{"formula": "Ra2CeO4", "sg": "I4/mmm", "xc": "HSE06", "calculated energy band gap [eV]": 4.17}
{"formula": "Cd₂SiAs₂Br₂", "sg": "P4̄m2, no. 115", "xc": "HSE06", "calculated energy band gap [eV]": 0.93}
{"formula": "antifluorite K2O", "sg": "Fm-3m", "xc": "GW (G₀W₀@r2SCAN)", "calculated energy band gap [eV]": 3.75}
{"formula": "K2TiTe3", "sg": "C2/m", "xc": "HSE06", "calculated energy band gap [eV]": 1.35}
{"formula": "CaPd5Zn2", "sg": "I4/mmm", "xc": "r2SCAN", "calculated energy band gap [eV]": 0.00}
{"formula": "Sr₂BN₂F", "sg": "Pnma, no. 62", "xc": "HSE06", "calculated energy band gap [eV]": 3.63}
{"formula": "GaNdSrO₄", "sg": "Pna2₁, no. 33", "xc": "r2SCAN", "remark": "4f levels left out", "calculated energy band gap [eV]": 4.33}
{"formula": "Tb₃AsSe₃", "sg": "Pm3̄m, no. 221", "xc": "HSE06", "remark": "4f levels left out", "calculated energy band gap [eV]": 0.63}
{"formula": "monazite-type BiAsO₄", "xc": "HSE06", "calculated energy band gap [eV]": 4.82}
{"formula": "Al₂Ge₅O₁₃", "sg": "C2/c, no. 15", "xc": "G0W0 with spin-orbit coupling", "calculated energy band gap [eV]": 5.75}
{"formula": "La8GaAl7O24", "sg": "Pm-3m", "xc": "r2SCANh", "calculated energy band gap [eV]": 4.77}
{"formula": "ScNaSe₂", "sg": "R3̄m, no. 166", "xc": "r2SCANh", "calculated energy band gap [eV]": 2.24}
{"formula": "Nb₂AgSe₄", "sg": "Pnnm, no. 58", "xc": "HSE06", "calculated energy band gap [eV]": 0.00}
{"formula": "BiGeSbO6", "sg": "P312", "xc": "r2SCAN", "calculated energy band gap [eV]": 3.03}
{"formula": "ilmenite-type MgGeO₃", "sg": "R3̄, no. 148", "xc": "evGW0", "calculated energy band gap [eV]": 7.31, "lab value": "MgGeO3 (Pbca): optical gap = 5.68 eV (polycrystal, 295 K, diffuse reflectance)"}
{"formula": "Th₂NiN₃", "sg": "Immm, no. 71", "xc": "HSE06", "calculated energy band gap [eV]": 0.00}
{"formula": "BeSrSbH", "sg": "P3m1, no. 156", "xc": "r2SCAN", "calculated energy band gap [eV]": 1.76}
{"formula": "InVO4", "sg": "Cmcm", "xc": "HSE06", "calculated energy band gap [eV]": 4.71}
{"formula": "SiO₂", "sg": "C2, no. 5", "xc": "HSE06", "calculated energy band gap [eV]": 7.69, "lab value": "SiO2 (quartz, P3121): band gap = 9.0 eV (approximate)"}
{"formula": "PrAcAl2O6", "sg": "Fm-3m", "xc": "r2SCAN", "remark": "4f levels left out", "calculated energy band gap [eV]": 3.91}
{"formula": "AlSiS3", "sg": "P-1", "xc": "HSE06", "calculated energy band gap [eV]": 3.43}
{"formula": "ZrSe₂", "sg": "Cmcm, no. 63", "xc": "r2SCAN+rVV10", "calculated energy band gap [eV]": 0.31, "lab value": "ZrSe2 (P-3m1): band gap = 1.2 eV"}
{"formula": "Hf₂GeB₂", "sg": "P6₃/mmc, no. 194", "xc": "r2SCAN", "calculated energy band gap [eV]": 0.00}
{"formula": "GeSiSb2As2", "sg": "Pnma", "xc": "HSE06", "calculated energy band gap [eV]": 1.57}